DD-r2SCANH with spin-orbit coupling run on monoclinic LaVO4 in P21/c, monoclinic finished: computed band gap = 6.08 eV [experiment: band gap = 3.5 eV (monoclinic monazite, powder)]
DD-r2SCANH with spin-orbit coupling run on orthorhombic GeI2 in Pnma, orthorhombic finished: computed band gap = 2.46 eV [experiment: GeI2 (P-3m1): band gap = 2.59 eV (optical measurement)]
HSE06 run on tetragonal Mg3BN3 in P4/mmm, tetragonal finished: computed band gap = 1.24 eV
HSE06 run on ReO3-type MoO3 in Pm-3m, cubic finished: computed band gap = 0.84 eV [experiment: MoO3 (α): band gap = 3.0 eV (approximate, reported values vary from 2.7 to 3.2 eV)]